Compound, Space group, Theory, Result, experiment
GdBiO3 (gadolinium bismuth oxide), P21/m, hybrid DFT (HSE06), computed least direct gap 3.82 eV, "GdBiO3 (fluorite-type cubic, Fm-3m): band gap = 2.25 eV (powder, UV-Vis diffuse reflectance)"
Cs4WS5 (cesium tungsten sulfide), P21/m, hybrid DFT (HSE06), computed least direct gap 1.12 eV; computed band gap with spin-orbit coupling 1.11 eV, -
Mg2Fe2Se5 (magnesium iron selenide), Pmmn, r2SCAN+rVV10, computed least direct gap 0.26 eV, -